First-principles data

We ran r2SCAN with the gap of HSE06, with independent particles on LaB3O6 (space group Pca21) and found that its largest principal static electronic refractive index n(0) is 1.81 and its oscillator energy in the single-oscillator model of refractive index dispersion is 13.8 eV. When monoclinic VO(AsO4) (space group C2) is calculated with r²SCAN, the rigidity modulus is 40 GPa and the Young's modulus (Y) is 90 GPa. When orthorhombic Ga3AlN4 (space group Pmn21) (temperature: 300) is calculated with HSE06, the HSE06 lattice thermal conductivity κ_lat in the c direction at 300 K from the phonon Boltzmann equation is 138.46 W/(m K). When hexagonal BaCu (space group P63/mmc) is calculated with r2SCAN+rVV10, the bulk elastic modulus is 18 GPa. When tetragonal Cu3Hg2Ga3Sn4Se16 (space group P-4) is calculated with r²SCAN, the ρ_calc is 5.71 g/cm³, the formation energy ΔEcp relative to the most competing phases is 29 meV/atom and the atomisation energy per atom is 3.10 eV per atom. When tetragonal Cs2NiSe16 (space group P4212) is calculated with HSE06, the calculated minimum direct band gap is 2.06 eV. When rhombohedral Li3TlF6 (space group R3) is calculated with HSE06, the calculated Eg is 5.2 eV. When Mn7FeO16(NO2) (space group P1) (element: O) is calculated with r2SCAN+U, with a core hole, the maximum O 1s core-level shift between sites (r2SCAN+U) is 6.90 eV. When tetragonal BiCuOS (space group P4/nmm) (metal: Al, role: anode) is calculated with r2SCAN+rVV10, the average potential for aluminum uptake down to 0.05 V is 0.70 V, the specific capacity for aluminum down to 0.05 V is 585 mAh/g and the volumetric change when discharged against aluminum to a 0.05 V cut-off is 70 %. When Mn10Ge3Si3 (space group P-62m) is calculated with r²SCAN, the rigidity modulus is 76 GPa and the Young's modulus (Y) is 191 GPa. In experiments on MgSnN2 (alloy, Fm-3m), the band gap is 2.3 eV. When orthorhombic MgSnN2 (space group Pna21) is calculated with HSE06, the calculated minimum direct band gap is 2.32 eV, the ρ_calc is 5.13 g/cm³ and the formation energy ΔEcp relative to the most competing phases is -35 meV/atom. When trigonal BeGaAsTe (space group P3m1) is calculated with r2SCAN+rVV10, the mean atomic volume is 23 A^3/atom.